Calculated properties

Calculations on a 2D sheet of NaSbSeTe [Pmn21, #31] (layer number N = 1) with DFT (LDA) yield an electron affinity (EA) of 4.62 eV.

With DFT-PBE, we obtain for the (110) facet of Heusler Co2MnGa [Fm-3m, #225] (8.1 Å thick layer) a γ_surf of 2.09 J m-2.

Calculations on B1 rubidium chloride with r2SCAN+D3(BJ) (remark: doubtful: it includes the strain energy of another functional's geometry) yield a formation energy from the elements of -2.28 eV per atom. When it is measured, the formation enthalpy is -435.4 kJ/mol (B1, 298.15 K).

Calculations on the (110) facet of CsCl-type SiCo [Pm-3m, #221] (5.9 Å thick layer) with DFT-PBE yield a work function Φ of 4.94 eV. Measurements on SiCo (P213) find a work function of 4.87 eV (polycrystal).

Calculations on the Sn_Mo defect in TaMoN2 [P-3m1, #164] (1 in every 9 substituted) with DFT-PBEsol yield a length of lattice vector a of 2.889 angstrom, a c lattice constant of 5.766 angstrom, a mean dopant-site bond length (CN = 6) of 2.285 angstrom and a volume change per atom of 2.028 %.

With TPSS, we obtain for ordered W0.75Mo0.25SeTe [P3m1, #156] a theoretical HOMO-LUMO energy gap ΔEHL of 0.200 eV.

Calculations on Pt2Al3 [P-3m1, #164] with DFT-PBEsol yield a formation energy from the elements of -0.99 eV per atom. As measured, Pt2Al3 (P-3m1) has a formation enthalpy of -475 kJ/mol, or -0.9846 eV/atom (quoted from the de Boer and Pretorius compilations).

With MACE-MPA-0 (machine-learned potential), we obtain for TiNbSi4 [Amm2, #38] an atomic volume of 14.6 Å3/atom.

Calculations on the (11-20) facet of ordered CuIn0.5Ga0.5O2 [P-3m1, #164] (4.7 Å thick layer) with MACE-MPA-0 (machine-learned potential) yield a γ_surf of 0.83 J m-2.

With PET-OMat-S (machine-learned potential), we obtain for InAuCuSb [P3m1, #156] an atomic volume of 21.2 Å3/atom.

Calculations on a neutral C vacancy in Nb2CN [R-3m] (28-atom cell) with DFT (r2SCAN) yield a density of states N(E) averaged over approximately EF ± 0.4 eV of 0.346 states/eV per atom.

With DFT (LDA), we obtain for a 2D sheet of Ti2CTe2 [I4/mmm, #139] (3 ML) a density of states N(E) averaged over approximately EF ± 0.2 eV of 1.013 states/eV per atom.

Calculations on the (10-10) surface of InAlS3 [P63/mmc] (6.8 Å film) with HSE06@PBE yield a theoretical minimum direct band gap of 2.062 eV.

With PET-MAD-S 1.6 (machine-learned potential), we obtain for In substituting for Si in Li4Rh2HgSi [R3m] (1 in 4) a substitutional energy of 0.60 eV.

With DFT (r2SCAN), we obtain for the (11-20) facet of NiAs-type nickel monoantimonide (7.8 Å thick layer) a work function Φ of 4.81 eV.

Calculations on the Nb_Ta defect (next to 6 Si, 2 Ta and 4 W) in Ta2WTiSi4 [Pmm2, #25] (1 in every 8 substituted) with DFT-PBE yield a density of states N(E) averaged over approximately EF ± 0.4 eV of 0.495 states/eV per atom.

Calculations on the neutral v_Mg defect (site 1 of 2) in Mg6SeSTe4 [C2/m, #12] (36-atom host supercell) with DFT-PBEsol yield an average displacement of first-nearest-neighbor atoms away from the defect site of 0.073 angstrom and a maximum displacement of a host atom from its unrelaxed position of 0.265 angstrom.

With DFT (r2SCAN), we obtain for a neutral Zr vacancy in ZrOSe [P4/nmm] (24-atom cell, from the pure elements) a formation enthalpy of 9.07 eV.

With DFT (r2SCAN), we obtain for ordered InP0.25As0.5Sb0.25 [Pmm2, #25] (remark: doubtful: it includes the strain energy of another functional's geometry) a formation energy from the elements of -0.33 eV per atom.

With DFT-PBE, we obtain for PdSe2 [Pa-3] a length of lattice vector a of 6.270 angstrom, a theoretical density of 7.125 g/cc, a mean NN distance of 2.498 angstrom and a mean interatomic distance between selenium and its 4 nearest neighbouring atoms of 2.579 angstrom. Measurements on PdSe2 (distorted pyrite-type orthorhombic, Pbca) find a density of 6.77 g/cm³.

Calculations on the (0001) facet of beta-trisilicon tetranitride [P63/m, #176] (7.3 Å thick layer) with DFT (LDA) yield a theoretical bandgap of 1.72 eV. When bulk Si3N4 (amorphous) is measured, the band gap is 5.0 eV (approximate value).

With DFT-PBEsol, we obtain for the neutral Zn_In defect in ScZnInO4 [R3m, #160] (28 atoms per supercell, pure elements as reference) a formation enthalpy of 2.76 eV.

With DFT-PBEsol, we obtain for the (100) facet of ε-dititanium nitride [P42/mnm, #136] (12.4 Å thick layer) a work function Φ of 2.44 eV.

Calculations on the neutral v_K defect in muriate of potash (KCl) (supercell size: 32 atoms, chemical potential limit: Cl-rich) with DFT-PBEsol (remark: doubtful: it includes the strain energy of another functional's geometry) yield a formation enthalpy of 1.22 eV.

With DFT-PBEsol, we obtain for the neutral v_Te defect in ordered Mg0.25Zn0.75S0.75Te0.25 [P3m1, #156] (32-atom host supercell) an average displacement of first-nearest-neighbor atoms away from the defect site of -0.322 angstrom and a maximum displacement of a host atom from its unrelaxed position of 0.606 angstrom.

With DFT-PBEsol, we obtain for Pd7PtGe4Si4 [Pm, #6] (remark: doubtful: the k-mesh, or the interpolation on it, may be too coarse) a length of lattice vector a of 5.664 angstrom, a unit-cell parameter b of 3.500 angstrom and a c lattice constant of 12.30 angstrom.

Calculations on the neutral v_As defect in ordered AlP0.5As0.5 [P-4m2, #115] (32-atom host supercell) with DFT-PBEsol yield a total spin magnetic moment of the cell of 0.925 μB and a highest spin magnetic moment among all atomic sites of 0.034 μB.

With HSE06@PBE, we obtain for a sheet of SnGeSeTe [Pm] (1 layer) a theoretical bandgap of 0.93 eV.

Calculations on the (100) facet of ThSbTe [P4/nmm, #129] (10.9 Å thick layer) with DFT (r2SCAN) yield a γ_surf of 0.79 J m-2.

Calculations on the neutral Te_Nb defect in NbWTe4 [P-6m2, #187] (24 atoms per supercell, pure elements as reference) with PET-OMat-S (machine-learned potential) (remark: doubtful: it includes the strain energy of another functional's geometry) yield a formation enthalpy of 2.68 eV.

Calculations on a neutral O vacancy (site 4 of 4) in Sn2GeSiO8 [Cmm2] (24-atom cell) with DFT-PBEsol yield a theoretical widest band gap in the vicinity of the Fermi level of 1.379 eV and a theoretical HOMO-LUMO energy gap ΔEHL of 1.379 eV.

With DFT-PBE, we obtain for the (110) surface of zinc-blende ZnSe [F-43m] (8.0 Å film) an electron affinity (EA) of 3.53 eV. In the lab, it shows an electron affinity of 4.12 eV ((110) face, photoemission ionisation energy minus band gap).